Computed values

[DFT-r2SCAN] orthorhombic CaLaAlSi (Amm2): net spin moment = 0.00 μB/atom
[DFT-r2SCAN] cubic AgAl₂ (Fm3̄m): D_calc = 4.86 g/cc, cohesion energy = 3.35 eV per atom, total DOS at the Fermi energy = 0.282 per eV per atom
[the study of adsorption in HSE06 (starting from r²SCAN's structures)] trigonal Ag₅F (0001) (P3̄m1): E_ads of CO (HSE06) = -0.44 eV
[DFT-r2SCAN] cubic SrLa₂O₄ (100) (Fd3̄m) (remark: may be polar): γ_surf = 1.12 J/m2
[DFT-r2SCAN] orthorhombic Y₃Cu₅ (Cmcm): D_calc = 6.35 g/cc, decomposition energy (negative if stable) = 13 meV/atom, cohesion energy = 4.21 eV per atom, total DOS at the Fermi energy = 0.56 per eV per atom
[DFT-r2SCAN] monoclinic Dy₂Ru₂Sn (C2/c): elastic shear modulus = 41 GPa, Young's modulus (Y) = 108 GPa
[DFT-r2SCAN] LiAgSe (F-43m), neutral Ag vacancy, Ag-rich: defect formation energy = 0.32 eV
[DFT-r2SCAN] triclinic MgMo₉Zn₇Al₁₈Ge (P1): ΔHf = -0.28 eV per atom
[DFT-r2SCAN] tetragonal Mn₄ScN₅ (001) (I4/m): γ_surf = 1.02 J/m2
[DFT-HSE06] orthorhombic hafnium nitride bromide (HfNBr) (Pmmn): computed min. direct gap = 3.22 eV, computed band-gap energy (incl. SOC) = 3.23 eV
[DFT-r2SCAN] tetragonal Ta₄Tc (I4/m): ΔHf = -0.25 eV per atom
[G0W0@r²SCAN] monoclinic RbLiBa₂Th₄CO₃F₁₂ (C2/m): computed Eg (G0W0) = 3.85 eV
[DFT-r2SCAN] monoclinic bismuth dioxide (BiO₂) (C2/c): D_calc = 9.33 g/cc, cohesion energy = 3.75 eV per atom
[DFT-HSE06] tetragonal GdLuGaAlO₆ (I4₁/a) (remark: the magnetic order is undecided): maximum local moment m_max = 6.89 Bohr magnetons, saturation magnetization = 0.00 T, energetic preference for ferromagnetism over the lowest-lying alternative ordering = 0.0 meV per magnetic atom
[DFT-r2SCAN] orthorhombic Ti₂SnO₆ (Pbcn): EST (electron) = 0.24 eV, self-trapped electron level depth = 0.55 eV, Ti-centered electron polaron level depth = 0.55 eV
[r²SCAN, without spin-orbit coupling, at 300 K] orthorhombic ordered W₀.₅Mo₀.₅As₂Te₂ (Pmma): electron DOS mass = 1.67 mₑ, m*_DOS,h = 1.45 mₑ
[DFT-HSE06] cubic calcium thiosilicate (Ca₂SiS₄) (Fd3̄m): computed band-gap energy = 1.74 eV
[r²SCAN+rVV10] tetragonal Be₂InPN₄ (I4̄2m): ΔHf = -0.89 eV per atom
[the study of a defect (r²SCAN+rVV10, against HSE06's band edges)] monoclinic Se₈S (C2), hydrogen interstitial (Hᵢ): ΔEf of the defect at midgap under optimal growth conditions for its formation = 1.64 eV
[HSEsol] monoclinic Mg₃Sc₂GeS₄ (Cm): computed min. direct gap = 1.12 eV, computed band-gap energy (incl. SOC) = 1.00 eV, D_calc = 3.30 g/cc, decomposition energy (negative if stable) = 96 meV/atom
[the study of adsorption in the RPA (on RPBE's orbitals and structures)] tetragonal TiTaReAu (001) (P4/nmm), sites: 2: RPA site-preference energy of CO (top minus best other site) = -0.17 eV
[DFT-r2SCAN] Ba4Ge3O10 (C2/c): D_calc = 5.36 g/cc, decomposition energy (negative if stable) = 36 meV/atom, cohesion energy = 5.39 eV per atom
[DFT-PBEsol] orthorhombic YNiAl (Pnma): elastic shear modulus = 38 GPa, Young's modulus (Y) = 101 GPa
[DFT-r2SCAN] BaSrHfNbO6 (F-43m), neutral O vacancy, O-rich: defect formation energy = 6.73 eV
[r²SCAN+rVV10] Ca5Te3 (I4/mmm): D_calc = 3.35 g/cc, decomposition energy (negative if stable) = 93 meV/atom, cohesion energy = 3.68 eV per atom, total DOS at the Fermi energy = 0.28 per eV per atom
[r²SCAN+rVV10] orthorhombic MoIn₁₆Al₁₆Sb₃₁ (Cmm2): net spin moment = 0.00 μB/atom
[DFT-r2SCAN] hexagonal ScInS₂ (P6₃/mmc): average volume per atom = 22.5 Å^3/atom
[DFT-r2SCAN] tetragonal SrAu₄Zn₂ (I4/mmm): net spin moment = 0.00 μB/atom
[r²SCAN+rVV10] GaTe (R3m): elastic shear modulus = 17 GPa, Young's modulus (Y) = 42 GPa
[DFT-r2SCAN] monoclinic Sc₆GeTe₅ (131) (C2/m): γ_surf = 0.48 J/m2
[DFT-HSE06] orthorhombic AcWN₃ (Amm2): computed band-gap energy = 1.04 eV
[a hybrid's calculation of manganese's light (HSE06 ΔSCF on r²SCAN+U's structure, scaled to measurement)] Mg3HgB6O13 (Cm), ion: Mn2+: emission energy Eem of Mn²⁺ = 2.33 eV